Within r2SCAN, Na2Sn2O3 (sodium tin oxide) (I213) is found to have a computed E_g^dir of 0.56 eV.

perfluoromethane phase II was studied in HSE06, where its computed E_g^dir equals 11.79 eV.

Within HSE06, BaHo2PdO5 (barium holmium palladium oxide) (P4/mbm) (remark: 4f levels left out) is found to have a computed E_g^dir of 4.01 eV.

RbHgAlSe3 (rubidium mercury aluminum selenide) (P21/c) was studied in HSE06, where its computed E_g^dir equals 3.12 eV.

Within HSE06, Al3BS6 (Pmn21) is found to have a computed E_g^dir of 3.20 eV.

Within HSE06, Rb2BrCl5 (R-3m) is found to have a computed E_g^dir of 3.73 eV and a bandgap calculated with spin–orbit coupling (SOC) of 3.50 eV.

Cs2Cd2Te3 (cesium cadmium telluride) (C2/c) was studied in HSE06, where its computed E_g^dir equals 2.09 eV.

ZnInNS (R3m) was studied in HSE06, where its computed E_g^dir equals 1.03 eV.

Within HSE06, Sc3TaS7 (scandium tantalum sulfide) (R-3) is found to have a computed E_g^dir of 1.37 eV.

When SrMnO3 (4H hexagonal perovskite, P63/mmc) is measured, the band gap is 2.5 eV (film, UV-Vis transmission). SrMnO3 (Pm-3m) was studied in HSE06, where its computed E_g^dir equals 1.93 eV.

Pb2HfSe4 (Pbam) was studied in HSE06, where its computed E_g^dir equals 1.58 eV.

When BP (F-43m) is measured, the smallest direct gap is 4.25 eV (film, photo- and electroreflectance). Within r2SCAN, wurtzite boron monophosphide is found to have a computed E_g^dir of 2.91 eV.

Within HSE06, ordered Cd0.5Zn0.5O (Pmc21) is found to have a computed E_g^dir of 1.65 eV.

Within HSE06, Y2O2Te (C2/c) is found to have a computed E_g^dir of 2.70 eV.

Within HSE06, MgNb2O4 (magnesium niobium oxide) (Pbcn) is found to have a computed E_g^dir of 2.36 eV.

LiHg2GaSe4 (lithium mercury gallium selenide) (I-42m) was studied in HSE06+D3, where its computed E_g^dir equals 1.47 eV, its bandgap calculated with spin–orbit coupling (SOC) equals 1.35 eV, its mass per unit volume equals 6.59 g cm⁻³ and its energy relative to competing phases equals 6 meV atom⁻¹.